Calculated properties

- L12 Pt3Sn: DFT-LDA volume 16 Å³ per atom [experiment: volume 16.00 Å³/atom (diffraction)]
- CuSiNS (space group P63mc): r2SCAN meta-GGA volume 20 Å³ per atom
- Pt3TaMg2 (space group P4/mmm, No. 123): mBEEF volume 15 Å³ per atom
- MnNbTa (space group Ima2, No. 46): MACE-MPA-0 (machine-learned potential) volume 16 Å³ per atom